Simulation summary

formula & method & average volume per atom [Å³/atom] & experiment \\
\hline
palladium & B3LYP & 15.9 & volume = 14.71 Å³/atom (diffraction) \\